Calculated properties

Crystal  Symmetry  Case  Method  Remark  Result  experimental value
Ge2 La1 O10 Sc2 Y1  C2  -  r2SCAN+D3(BJ)-ATM  doubtful: it includes the strain energy of another functional's geometry  energy relative to the composition-weighted average of LaScGeO5 and YScGeO5 in their C2/c forms 0.250 meV atom⁻¹  -
As1 Bi2 Mg4 O12 P1  Amm2  -  DFT-PBEsol  -  atomic volume 13 Å³/atom  -
Cu1 Ru1 Sn1 Ti1  I-4m2  -  DFT-PBEsol  -  density ρ 9.128 g/cm³; ⟨d_NN⟩ 2.711 Å; cell parameter a 4.169 Å; lattice constant c 6.931 Å; mean bond length between the Cu site and its 12 nearest neighbours 2.790 Å  -
Ba2 Ge1  Fm-3m  -  PET-OMAD-S (machine-learned potential)  -  atomic volume 41 Å³/atom  Ba2 Ge1 (Pnma): volume 38.42 Å³/atom (diffraction)
N3 W1 Y1  Pm  +2.4% biaxial strain parallel to (001), zero out-of-plane strain  PET-OMat-S (machine-learned potential)  -  strain-induced change in total energy 14.36 meV atom⁻¹; mean biaxial stress (tension positive) 5.764 GPa  -
defect stannite ZnGa2Se4  I-42m  -  DFT (LDA)  doubtful: it includes the strain energy of another functional's geometry  formation energy -0.6 eV/atom  -
Be1 Cd2 S4 Se2 Zn3  P1  -  DFT-PBEsol  -  total (electronic + ionic) dielectric constant 10  -
Ag3 As1 Se4  P-43m  -  OFR2  doubtful  average DOS within approximately ±0.2 eV of the Fermi level 0.455 states/eV per atom  -